According to PET-OMAD-S (machine-learned potential), SrCd2SnSi (space group I4mm) has a mean atomic volume of 24.4 Å³/atom.
At the vdW-DF2 level, LaHfGa2 (space group Cmmm) shows a mean atomic volume of 24.1 Å³/atom.
At the r²SCAN level, Pb5Se3Te2 (space group R3m) shows a mean atomic volume of 41.1 Å³/atom.
At the GGA-PBEsol level, BaNi2Cu3 (space group P6/mmm) shows a mean atomic volume of 15.2 Å³/atom.
According to r²SCAN, Fr2LuAgBr6 (space group Fm-3m) (+0.75% axial strain in the [110] direction) has a mean atomic volume of 35.4 Å³/atom.
According to r²SCAN, BaAgGe3 (space group I4mm) has a mean atomic volume of 23.0 Å³/atom.
According to r²SCAN+D3(BJ), Bi2O2Te (space group I4/mmm) has a mean atomic volume of 20.0 Å³/atom.
At the r²SCAN level, Al6C3Te2S (space group C2) shows a mean atomic volume of 17.6 Å³/atom.
According to HSEsol, ZrPdNiGe (space group F-43m) has a mean atomic volume of 14.8 Å³/atom.
According to HSE, TaNb (space group Fd-3m) has a mean atomic volume of 18.0 Å³/atom.
At the optB86b-vdW level, Hf2ZrCN2 (space group P3m1) shows a mean atomic volume of 12.0 Å³/atom.
At the GGA-PBEsol level, BaPdGeSi2 (space group I4mm) shows a mean atomic volume of 19.9 Å³/atom.
According to GGA-PBEsol, AgInSnTe3Se (space group P1) has a mean atomic volume of 31.7 Å³/atom.
According to GFN1-xTB (tight binding), zinc-blende SiGe (space group F-43m) (+2.4% uniaxial strain along [001]) has a mean atomic volume of 23.3 Å³/atom.
According to GGA-PBEsol, NbV2Si6 (space group C222) has a mean atomic volume of 13.2 Å³/atom.
At the MACE-MPA-0 (machine-learned potential) level, Al2In2PAsSb2 (space group Cm) (-0.5% uniaxial strain along [100]) shows a mean atomic volume of 28.4 Å³/atom.
According to r²SCAN, CuAgCdSnSe4 (space group I-4) has a mean atomic volume of 26.2 Å³/atom.
According to HSE12s, Zr2Ag3 (space group P4/nmm) has a mean atomic volume of 19.5 Å³/atom.
At the r²SCAN level, Mn2FeNi9 (space group P-3m1) shows a mean atomic volume of 11.1 Å³/atom.
At the PET-OMat-S+D3(BJ) (machine-learned potential) level, Li2TeI6 (space group R-3) shows a mean atomic volume of 33.6 Å³/atom.
At the WC level, RhPdCuAl (space group F-43m) shows a mean atomic volume of 13.2 Å³/atom.
According to LDA, zinc-blende CdTe (space group F-43m) (+1% biaxial strain in the (110) plane) has a mean atomic volume of 33.9 Å³/atom. Measurements on unstrained CdTe (F-43m) find a volume of 34.01 Å³/atom (diffraction).
According to PET-OMAD-S+D3(BJ) (machine-learned potential), AlS (space group P63/mmc) (under 6 GPa pressure) has a mean atomic volume of 18.3 Å³/atom.
According to HSE, Hf3Nb5Ru4 (space group I4/mmm) has a mean atomic volume of 17.2 Å³/atom.
At the GGA-PBEsol level, SrCaAgAs (space group F-43m) shows a mean atomic volume of 25.2 Å³/atom.
At the SCAN+rVV10 level, Sc2ZrGaO (space group P4/mmm) shows a mean atomic volume of 16.5 Å³/atom.
According to r²SCAN, Heusler Co2MnGa (space group Fm-3m) (+3% axial strain in the [111] direction) has a mean atomic volume of 11.7 Å³/atom.
At the rMS-RPBEl level, Hf6N2O (space group P-31m) shows a mean atomic volume of 15.4 Å³/atom.
According to LDA, HfTiTe6 (space group Pm) has a mean atomic volume of 26.3 Å³/atom.
According to GFN1-xTB (tight binding), AlB6N4P3 (space group R3m) (+3% equibiaxial strain in (0001)) has a mean atomic volume of 9.8 Å³/atom.
At the rVV10 level, Si3H12GaN (space group R3m) shows a mean atomic volume of 11.8 Å³/atom.
At the HSE level, BaIn2Ga2 (space group I4/mmm) (+1.2% equibiaxial strain in (110)) shows a mean atomic volume of 26.6 Å³/atom.